First-principles data

When Cu6Ir3Pt [P-6m2] (+1.2% (0001) biaxial strain) is calculated with DFT-PBEsol, the lattice strain perpendicular to the (0001) planes is -0.937 %.

We ran DFT (LDA) on a two-dimensional structure of CrOCl and found that its CBM depth below vacuum is 5.03 eV.

We ran DFT-PBE on ZnSO4 [Pnma] and found that its a-axis length is 8.702 Å, its unit cell dimension b is 6.835 Å, its length of lattice vector c is 4.845 Å, its calculated density is 3.721 g/cm3 and its average nearest-neighbour interatomic distance is 1.572 Å. Measurements on it find a = 8.588, b = 6.74, c = 4.77 Å (298 K, X-ray powder diffraction, on the paper's own axes) and a density of 3.8 g/cm³ (orthorhombic, 298 K).

We ran DFT-PBE on Er4NiAs [P4/mcc] and found that its a-axis length is 6.843 Å and its length of lattice vector c is 6.142 Å.

We ran DFT-PBEsol on GeSi2N4 [Pm] (-3% (100) biaxial strain, out-of-plane dimension fixed) and found that its theoretical band gap is 4.20 eV.

When In2SeS [P-6m2] is calculated with PBE+D3, the directional harmonic mean hole mass ⟨1/m_h*⟩⁻¹ is 0.164 m0.

When MgHg2S2Se [P3m1] is calculated with DFT-PBEsol (remark: doubtful), the Voigt–Reuss–Hill shear modulus is 13.90 GPa, the Young's modulus E in the Hill approximation is 38.46 GPa, the elastic constant C11 is 78.83 GPa, the elastic constant C12 is 48.39 GPa, the elastic constant C13 is 39.08 GPa and the elastic constant C33 is 84.28 GPa.

We ran PET-OMat-S (machine-learned potential) on GaAl5P3As3 [P3m1] and found that its formation enthalpy is -0.51 eV atom⁻¹.

We ran DFT-PBE on YNbO4 [P21/c] and found that its theoretical band gap is 2.09 eV. As measured, YNbO4 (C2/c) has an optical gap of 4.3 eV (luminescence excitation spectrum).

We ran PET-OMAD-S (machine-learned potential) on Ta2W [Fmmm] (+1.5% uniaxial strain along [100], other dimensions held) and found that its total energy per atom referenced to zero strain is 3.132 meV/atom and its σ_uniaxial (tensile > 0) is 3.893 GPa.

When VSnSe4 [P-3m1] (lattice fixed to that of VSnS4) is calculated with PBE+D3(BJ), the average nearest-neighbour interatomic distance is 2.558 Å and the avg. NN distance at the Se site (3 neighbors) is 2.558 Å.

We ran HSE06@PBE on bridgmanite (MgSiO3) and found that its theoretical lowest direct band-gap energy E_dir is 7.902 eV. When MgSiO3 (enstatite, Pbca) is measured, the band gap is 8.8 eV (300 K, normal-incidence specular reflectance).